Calculated properties

## HgO6Ta2 (Pbcn)
r²SCAN results
calculated least direct gap: 3.46 eV

## Mn2WO5 (P-1)
r2SCAN+U results
calculated least direct gap: 2.37 eV

## GaO (Pbca)
HSE results
calculated least direct gap: 3.23 eV

## BaAuF6 (C2/m)
HSE results
calculated least direct gap: 2.62 eV

## Mn2SiTe4 (Pnma)
HSE results
calculated least direct gap: 0.72 eV

## Li22Mg5Mn4N18 (P1)
r2SCANh results
calculated least direct gap: 0.71 eV
density: 2.56 g/cm³
energy above competing phases: 54 meV/atom

## AgCs2F6Sc (Fm-3m)
HSE results
calculated least direct gap: 5.97 eV

## MgSe5Si2 (P2_1)
r2SCAN+rVV10 results
calculated least direct gap: 1.88 eV

## Ca2O4Si (P4/mmm)
r²SCAN results
calculated least direct gap: 4.89 eV

## Cr2PdRb2Te4 (Fmmm)
HSE results
calculated least direct gap: 1.40 eV

## Ba3IrLiO9Ru (P6_3mc)
HSE results
calculated least direct gap: 1.79 eV
density: 6.86 g/cm³
energy above competing phases: -42 meV/atom

## Ni2O4Pt (Cmmm)
HSE results
calculated least direct gap: 3.91 eV
density: 8.21 g/cm³
energy above competing phases: 12 meV/atom

## MoSi2O7 (Pnc2)
r2SCAN+rVV10 results
calculated least direct gap: 2.99 eV

## F7ScZn2 (P-1), spin-paired calculation
r²SCAN results
calculated least direct gap: 4.49 eV

## BPS4 (P-42c)
rev-vdW-DF2 results
calculated least direct gap: 2.35 eV
experiment: BPS4 (alloy, Ibam): band gap 3.3 eV (UV-vis-NIR spectroscopy)

## Ga2O5Pd (C2/m)
r²SCAN results
calculated least direct gap: 2.02 eV

## F2RuS (C2/m)
r2SCAN+rVV10 results
calculated least direct gap: 0.15 eV

## Ce2CoSe4 (P2_1)
HSE results
calculated least direct gap: 2.30 eV

## CaS4Y2 (Cmmm)
HSE results
calculated least direct gap: 1.25 eV

## N8Nb4Zr3 (Cm)
HSE results
calculated least direct gap: 0.41 eV

## Fe3MoO6 (Ia-3)
r2SCAN+U results
calculated least direct gap: 1.00 eV

## spinel O4SiZn2
HSE results
calculated least direct gap: 4.55 eV
density: 5.46 g/cm³
energy above competing phases: 143 meV/atom
experiment: O4SiZn2 (willemite, R-3): band gap 5.4 eV, density 4 g/cm³

## OV (P6_3/mmc)
HSE results
calculated least direct gap: 3.40 eV
density: 5.65 g/cm³
experiment: OV (rock-salt, Fm-3m): density 5.6 g/cm³ (stoichiometric VO1.00 with many lattice vacancies, pycnometry)

## S6Sb3Sc (C2/m)
r2SCAN+rVV10 results
calculated least direct gap: 1.46 eV

## Mg2O4Ru (P4_122)
HSE results
calculated least direct gap: 1.14 eV

## Cl3CsIn (Fm-3m)
HSEsol results
calculated least direct gap: 2.85 eV
calculated band gap with spin-orbit coupling: 2.17 eV
density: 3.62 g/cm³
energy above competing phases: 25 meV/atom
experiment: Cl3CsIn (charge-ordered distorted double perovskite, I4/m): optical gap 2.9 eV (300 K, optical absorbance in diamond anvil cell)

## AgGeNbO6Sr (R3)
HSE results
calculated least direct gap: 4.26 eV

## Be4CaMgP4 (P-3m1)
HSE results
calculated least direct gap: 2.33 eV

## Sc3HfIrPt3BiSb3 (R3m)
GGA-PBEsol results
calculated least direct gap: 0.61 eV

## Ba3Cu2Se4Sr (P6_322)
r²SCAN results
calculated least direct gap: 2.33 eV

## CoN4NbSr3 (P2_12_12_1)
r²SCAN results
calculated least direct gap: 0.69 eV

## ZnInGaS4 (I-4)
HSE results
calculated least direct gap: 3.02 eV